According to DFT (r2SCAN), IrOsO4 [I41md] has a mass density of 11.63 g/cm^3, an energy relative to competing phases of 13 meV atom⁻¹, a cohesive energy of the solid of 5.46 eV/atom and a total density of states (TDOS) at E_F of 0.42 per eV per atom.
At the DFT (r2SCAN) level, CrAgIn8 [Cmcm] shows a net magnetic moment μ of 0.0 μ_B/atom.
At the r2SCAN+rVV10 level, YIF8 [P21] (spin polarisation off) shows a cell volume per atom of 15 Å³ per atom.
According to DFT (r2SCAN), Cu4HfO4 [Pcca] has a cell volume per atom of 13 Å³ per atom.
According to DFT (r2SCAN), TiIr3O8 [P2] has a net magnetic moment μ of 0.0 μ_B/atom.
According to DFT (r2SCAN), CsMnIrH6 [P3m1] has a cell volume per atom of 20 Å³ per atom.
At the PBEsol+DMFT at 600 K with a fixed double counting, paramagnetic level, Ni3Sn-type Mn3Sn (double counting: fixed, kelvin: 600) shows a paramagnetic DMFT band gap of 0.0 eV, a max. long-lived local moment m_z (DMFT, PM phase) of 3.50 μB and a largest instantaneous local magnetic moment along one axis from DMFT of 3.62 μB. When Mn3Sn (P63/mmc) is measured, the band gap is 0 eV (a metal, no gap).
At the DFT (r2SCAN) level, the Na7VO6 (100) surface [P213] (remark: perhaps lowered by a distortion) shows a γ_surf of 0.6 J m-2.
According to DFT (r2SCAN), Pt2Ge3 [P63/mmc] (spin polarisation off) has a mass density of 11.36 g/cm^3, a cohesive energy of the solid of 4.95 eV/atom and a total density of states (TDOS) at E_F of 0.332 per eV per atom.
At the r2SCAN+rVV10 level, the Ga2SnTe (0001) surface [R3m] shows a γ_surf of 0.4 J m-2.
According to DFT (r2SCAN), PdGa2O3 [Cm] has a cell volume per atom of 11 Å³ per atom.
According to DFT (r2SCAN), the Ba2Mn2O5 (110) surface [C2] (remark: may be polar) has a γ_surf of 1.0 J m-2.
According to DFT (r2SCAN), V4CrRh [P-4m2] has a calculated VBM–CBM gap of 0.0 eV.
At the r2SCAN+rVV10 level, KCoAs [P4/nmm] shows a modulus of rigidity of 12 GPa and an E-modulus of 31 GPa.
According to DFT (r2SCAN), AgNiO3 [Cmmm] has a calculated VBM–CBM gap of 0.0 eV.
At the DFT (r2SCAN) level, NbOF [Pnma] shows a cell volume per atom of 13 Å³ per atom.
At the r2SCAN+rVV10 level, Bi2ZnZrO6 [R3] shows a mass density of 8.22 g/cm^3, an energy relative to competing phases of 69 meV atom⁻¹ and a cohesive energy of the solid of 5.06 eV/atom.
At the r2SCANh level, orthorhombic lead zirconate shows an enthalpy of formation of -2.7 eV/atom.
According to TASK, Tb2MgS4 [Fd-3m] (remark: 4f levels left out) has a calculated offset of the lowest direct gap above the band gap from the TASK meta-GGA of 0.00 eV.
According to DFT (r2SCAN), Cu2GeMoO6 [Ima2] has a cell volume per atom of 13 Å³ per atom.
At the DFT (r2SCAN) level, Ta2CN [I41/amd] shows a mass density of 14.76 g/cm^3, an energy relative to competing phases of 160 meV atom⁻¹, a cohesive energy of the solid of 7.94 eV/atom and a total density of states (TDOS) at E_F of 0.40 per eV per atom.
According to DFT (r2SCAN), ScGa2N3 [Pmn21] has a net magnetic moment μ of 0.0 μ_B/atom.
At the r2SCAN+rVV10 level, Ni2Cu3Bi3 [Cmcm] shows a mass density of 11.26 g/cm^3, an energy relative to competing phases of 197 meV atom⁻¹, a cohesive energy of the solid of 3.54 eV/atom and a total density of states (TDOS) at E_F of 0.47 per eV per atom.
According to DFT (r2SCAN), ScB [Cmcm] has a mass density of 3.45 g/cm^3, an energy relative to competing phases of 102 meV atom⁻¹, a cohesive energy of the solid of 5.68 eV/atom and a total density of states (TDOS) at E_F of 0.51 per eV per atom.
According to PBE0, beta-cristobalite silica [I-42d] has a cell volume per atom of 15 Å³ per atom. When SiO2 (P3221) is measured, the volume is 12.58 Å³/atom (298 K, diffraction).
At the r2SCAN+rVV10 level, N3S4Cl [Cmcm] shows a cell volume per atom of 21 Å³ per atom.
At the DFT (r2SCAN) level, TlInO2 [I-42d] shows an enthalpy of formation of -1.2 eV/atom.
At the r2SCAN with spin-orbit coupling in second variation level, CuCoCr3Te6 [P312] shows an orbital magnetic moment of the most magnetic atom (r2SCAN) of 0.001 μB.
According to r2SCAN+rVV10, As2TeS2 [P21/c] has a cell volume per atom of 26 Å³ per atom.
At the r2SCAN+U level, Mo2O5 (molybdenum pentoxide) [Pnna] shows a maximum on-site magnetic moment of 1.15 μB, a J_s of 0.00 T and an E(lowest non-FM order) − E(FM) of -4 meV per magnetic atom.
At the DFT (r2SCAN) level, MnNb11O12 [I4/mmm] shows a net magnetic moment μ of 0.0 μ_B/atom.
At the DFT (r2SCAN) level, YNiHfN3 [C2] shows a mass density of 8.73 g/cm^3, an energy relative to competing phases of 11 meV atom⁻¹ and a cohesive energy of the solid of 6.30 eV/atom.